crystal, space group, experiment, functional, result
fcc caesium, -, -, revTPSS, unit cell dimension a 7.833 Å
IrO2, P42/mnm, "a = 4.498, c = 3.154 Å (tetragonal)", HSE06 hybrid DFT, unit cell dimension a 4.466 Å; unit-cell parameter c 3.138 Å
half-Heusler MnIrSn, -, a = 6.182 Å (diffraction), revPBE+D3, unit cell dimension a 6.072 Å
monoclinic LiCrGe₂O₆, "P2₁/c, No. 14", "a = 9.792, b = 8.715, c = 5.335 Å (monoclinic pyroxene, low-temperature, 2 K, neutron powder diffraction, on the paper's own axes)", optB88-vdW, unit cell dimension a 9.636 Å; lattice parameter b 8.753 Å; unit-cell parameter c 5.356 Å; lattice angle β 103.08 °
alpha-spodumene (LiAlSi₂O₆), -, "a = 5.22, b = 8.395, c = 9.099 Å (monoclinic pyroxene (alpha-spodumene), single crystal, 294 K, I2/a setting, single-crystal X-ray diffraction, on the paper's own axes)", vdW-DF2, unit cell dimension a 9.704 Å; lattice parameter b 8.532 Å; unit-cell parameter c 5.318 Å; lattice angle β 110.78 °
TiRh, P4/mmm, "a = 2.951, c = 3.354 Å (diffraction)", optB86b-vdW, unit cell dimension a 2.940 Å; unit-cell parameter c 3.393 Å
trigonal SrBi₂O₆, "P3̄1m, No. 162", "a = 5.541, c = 5.34 Å (diffraction)", BLYP, unit cell dimension a 5.718 Å; unit-cell parameter c 5.486 Å
tetragonal trinickel phosphide, "I4̄, No. 82", "a = 8.956 Å (Ni3P type, XRD)", rev-vdW-DF2, unit cell dimension a 8.925 Å; unit-cell parameter c 4.355 Å
RuSe2, Pa-3, "a = 5.93 Å (C2 (pyrite type), diffraction)", r2SCANh, unit cell dimension a 5.950 Å
tetragonal Tl₄CdI₆, "P4/mnc, No. 128", "a = 9.222, c = 9.603 Å (diffraction)", LAK, unit cell dimension a 9.581 Å; unit-cell parameter c 9.968 Å
AgBiP2S6, P-1, "a = 6.383, b = 7.144, c = 9.537 Å (single crystal, 298 K, single-crystal X-ray diffraction, on the paper's own axes)", HSE06+D3, unit cell dimension a 6.326 Å; lattice parameter b 7.020 Å; unit-cell parameter c 9.364 Å; unit-cell parameter α 91.52 °; lattice angle β 91.71 °; unit-cell parameter γ 94.33 °
tetragonal Li₂EuGeS₄, "I4̄2m, No. 121", "a = 6.545, c = 7.696 Å", rev-vdW-DF2, unit cell dimension a 6.524 Å; unit-cell parameter c 7.589 Å